First-principles data

| Compound | Space group | Case | experiment | Functional | Remark | Result |
|---|---|---|---|---|---|---|
| InSc₂YN₄ | R3m, #160 | - | - | PBE | - | mass density 5.717 g/cm³; average distance from each atom to its closest neighbor 2.312 Å; a-axis lattice constant 3.316 Å; c-axis length 32.00 Å; average of the 6 shortest interatomic distances from the In site 2.355 Å |
| IrRu₂NbO₈ | Imm2, #44 | 5 GPa | - | r²SCAN+D3(BJ)-ATM | - | computed energy gap 0.0 eV |
| AgMo₆S₈ Chevrel phase | - | - | - | GFN1-xTB (tight binding) | - | electronic DOS in a window of about ±0.4 eV centered on the Fermi energy 0.768 states/eV per atom |
| Sr2TiSnO6 | Pmm2 | - | - | PBEsol | - | a-axis lattice constant 3.982 Å; lattice parameter b 7.919 Å; c-axis length 4.010 Å; mass density 5.750 g/cm³; average distance from each atom to its closest neighbor 2.090 Å; shortest Sn–X distance (X in the first shell) 1.991 Å |
| ordered GaSe₀.₈₇₅S₀.₁₂₅ | P3m1, #156 | - | - | PET-MAD-S 1.6+D3(BJ) (machine-learned potential) | without LO-TO splitting | maximum zone-center phonon frequency (no LO-TO splitting) 329 cm-1 |
| Hg2Zn5S6Se | R3m | -0.75% biaxial strain in the (0001) plane | - | WC | - | mean atomic volume 21 Å³/atom |
| SnO | - | 2D slab | - | HSE06 | - | electron affinity χ 2.9 eV |
| SrLaCoO4 | Cmcm | - | - | PBEsol | - | electronic DOS in a window of about ±0.4 eV centered on the Fermi energy 0.422 states/eV per atom; DOS spin polarization near EF -58.40 % |
| MgCdGeSiO6 | R3 | +1.5% biaxial strain in the (0001) plane | - | PBEsol+D3 | - | computed energy gap 2.9 eV |
| Zn₃Cd₂MgO₆ | Cm, #8 | - | - | MACE-MPA-0+D3(BJ) (machine-learned potential) | - | shear modulus (VRH average) 28.15 GPa; E_VRH 78.10 GPa; Poisson's ratio νH in the Hill approximation 0.387; speed of sound (longitudinal, polycrystalline) 5.235 km/s; aggregate shear-wave velocity VS 2.245 km/s; θD^el 317.9 K |
| B2 AlIr | - | 7.5 GPa | - | SCAN | - | electronic DOS in a window of about ±0.2 eV centered on the Fermi energy 0.199 states/eV per atom; average band velocity magnitude at EF 4.884 10⁵ m/s |
| In2Pb | Fm-3m | - | - | revPBE+D3(BJ) | doubtful | electronic DOS in a window of about ±0.2 eV centered on the Fermi energy 0.253 states/eV per atom |
| rutile FeF2 | P42/mnm | on the lattice of MnF2 | unstrained FeF2 (P42/mnm): ordered moment = 4 μB (for Fe, 23 K) | PBEsol | - | maximum spin magnetic moment on a single atom 3.327 Bohr magnetons |
| Sb₂Se₃ | Pnma, #62 | biaxial ε∥ = +0.75%, (100) plane | Sb2Se3 (orthorhombic, Pnma): a = 11.775, b = 3.975, c = 11.626 Å (300 K, Pnma setting, powder XRD, on the paper's own axes); unstrained Sb2Se3 (orthorhombic, Pnma): density = 5.81 g/cm³ (298 K) | PBE+D3(BJ) | - | a-axis lattice constant 11.60 Å; lattice parameter b 4.019 Å; c-axis length 11.40 Å; mass density 6.007 g/cm³; average distance from each atom to its closest neighbor 2.690 Å; shortest Se–X distance (X in the first shell) 2.637 Å |
| PtSnS₂Se₂ | P3m1, #156 | - | - | HSE06@PBE | - | computed energy gap 1.1 eV |
| Y₂O₂Se | P-3m1, #164 | cell parameters taken from La₂O₂Se | - | WC | - | computed energy gap 1.7 eV |
| ordered GaP₀.₂₅As₀.₂₅Sb₀.₅ | I-4, #82 | - | - | LDA | - | lowest zone-center optical phonon frequency (negative if imaginary) 65.30 cm-1 |
| IrLiF₆ | R-3, #148 | - | - | PBEsol | - | net magnetic moment μ 0.2 μ_B/atom |
| V₂NiSr₄O₁₀ | I4/mmm, #139 | - | - | PBE+U | - | enthalpy of formation -2.7 eV/atom |
| ZnCdGaAl3O8 | R3m | - | - | MACE-MPA-0 (machine-learned potential) | - | mean atomic volume 11 Å³/atom |
| SnCSi₂O₈ | C2, #5 | - | - | PBE | - | mass density 3.421 g/cm³; average distance from each atom to its closest neighbor 1.566 Å; a-axis lattice constant 6.569 Å; lattice parameter b 6.530 Å; c-axis length 7.128 Å; lattice angle β of the conventional cell 90.19 deg |
| ordered Sr₀.₅Ca₀.₅TiO₃ | I-42m, #121 | +0.5% uniaxial deformation along [110] | - | PBE | - | strain energy 0.055 meV atom⁻¹; σ (uniaxial, tension positive) 1.039 GPa |
| CoFeC₂ | Pmc2₁, #26 | - | - | PBE | - | mean atomic volume 8 Å³/atom |
| TiW₃NbN₅ | P3m1, #156 | - | - | MACE-MPA-0 (machine-learned potential) | - | lowest zone-center optical phonon frequency (negative if imaginary) 69.86 cm-1 |
| Ni₉CoFe₂ | Cmmm, #65 | - | - | PBEsol | - | electronic DOS in a window of about ±0.4 eV centered on the Fermi energy 1.087 states/eV per atom; DOS spin polarization near EF -67.21 %; maximum spin magnetic moment on a single atom 2.805 Bohr magnetons |
| Ga₃InN₃As | Amm2, #38 | - | - | r2SCAN | - | enthalpy of formation -0.3 eV/atom |
| VNb₃Se₈ | P3m1, #156 | - | - | HSE06 | - | maximum spin magnetic moment on a single atom 1.249 Bohr magnetons |
| SnSe | P4/nmm, #129 | - | SnSe (Fm-3m): volume = 27.27 Å³/atom (diffraction) | rev-vdW-DF2 | - | mean atomic volume 27 Å³/atom |
| ordered NbAs₀.₅P₀.₅ | Imm2, #44 | - | - | PBE | - | lowest zone-center optical phonon frequency (negative if imaginary) 154.4 cm-1 |
| vacancy-ordered double perovskite SnCs₂Cl₆ | - | cell parameters taken from Tl₂SnCl₆ | unstrained SnCs2Cl6 (Fm-3m): optical gap = 4.53 eV (powder, diffuse reflectance) | PW91 | - | computed energy gap 2.5 eV |
| ReWTe₄ | P-6m2, #187 | 4 GPa | - | rev-vdW-DF2 | - | electronic DOS in a window of about ±0.2 eV centered on the Fermi energy 0.605 states/eV per atom; DOS spin polarization near EF 11.35 %; maximum spin magnetic moment on a single atom 0.273 Bohr magnetons |
| MoN | P6₃/mmc, #194 | ε = +1.6% along [11-20], all other strain components zero | - | PBE | - | electronic DOS in a window of about ±0.2 eV centered on the Fermi energy 0.393 states/eV per atom |